DFT results

| compound | symmetry | case | functional | calculated max. energy gap near EF [eV] | calculated gap between the highest occupied and lowest unoccupied levels [eV] | measured |
|---|---|---|---|---|---|---|
| delafossite AgAlO2 | R-3m, No. 166 | Cd(Ag) defect, 1/7 substitution | GGA-PBEsol | 0.980 | 0.000 | undoped AgAlO2 (3-layer polytype, R-3m): band gap = 3.2 eV (powder, diffuse reflectance) |